Computed values

Formula	Space group	Case	Functional	Remark	Result	measured
hexagonal WP	P-6m2	-	PET-MAD-S 1.6 (machine-learned potential)	-	formation energy -0.40 eV per atom	-
L21 NbRu2Al	-	-	DFT (PBEsol)	-	lattice constant a 6.123 Å; density 9.316 g/cm³; mean distance to the nearest neighbour 2.652 Å; shortest distance between two atoms 2.652 Å	a = 6.15 Å (295 K, powder X-ray diffraction)
L10 MnGa(110) slab	P4/mmm	5.6 Å thick film	DFT-LDA	-	calculated band gap 0.00 eV	-
trigonal Cu4InGa3O8	P-3m1	-	PBE+D3(BJ)	doubtful: it includes the strain energy of another functional's geometry	formation energy -1.21 eV per atom	-
rhombohedral SnSi4Ge5	R3m	-	DFT (PBEsol)	-	lattice constant a 3.990 Å; lattice constant c 49.10 Å	-
rhombohedral MgHgS2	R3m	-	PET-OMAD-S (machine-learned potential)	-	highest zone-centre vibration of the computed cell 331.2 cm⁻¹	-
monoclinic Na3In2CoO6	C2/m	-	MACE-MPA-0 (machine-learned potential)	-	volume 12.2 Å³ per atom	-
rhombohedral Si2CGe	R3m	P_Si center (next to 1 Ge and 3 Si), on 1 of 14 sublattice sites	r2SCAN meta-GGA	-	lattice constant a 3.531 Å; lattice constant c 17.53 Å; mean distance from the doped site to its 4 nearest neighbours 2.279 Å; change in volume per atom -0.590 %	-
rhombohedral TlBiTe2(11-20) slab	R-3m	6.7 Å thick film	DFT (PBE)	-	work function 4.27 eV	-
α-SnO	P4/nmm	sheet, 3 layers	vdW-DF-cx	-	electron affinity 3.67 eV	SnO (P4/nmm): electron affinity 3.8 eV (printed film about 4 nm thick, UPS)
trigonal W4SSe7	P3m1	neutral S_i center, cell size N_atoms = 36	optB88-vdW	-	calculated widest gap near the Fermi level 0.526 eV; calculated gap between filled and empty levels 0.526 eV	-
AlCu	-	(110) slab, t ≈ 8 Å, outermost Al atoms replaced with Ir	MS2	-	density of states within about 0.2 eV of the Fermi level 0.503 states/eV per atom	-
ZrNbO4	P-4m2	P substituting for O (next to 2 Nb), 1 in 16	DFT (PBEsol)	-	density of states within about 0.4 eV of the Fermi level 0.284 states/eV per atom	-
AuCd-type MoIr(110) slab	-	10.6 Å thick film	DFT (PBEsol)	-	calculated band gap 0.00 eV	bulk MoIr (Pmma): band gap 0 eV (a metal, no gap)
CoPtNi	P4/nmm	Pd substituting for Pt, 25% Pd	revTPSS	-	density of states within about 0.4 eV of the Fermi level 1.146 states/eV per atom; spin polarisation near the Fermi level -58.57 %; net spin moment of the cell 11.11 μB; largest spin moment on one atom 1.814 μB	-
orthorhombic TiTaAl4	Amm2	-	DFT (PBE)	-	lattice constant a 4.002 Å; lattice constant b 3.930 Å; lattice constant c 12.25 Å	-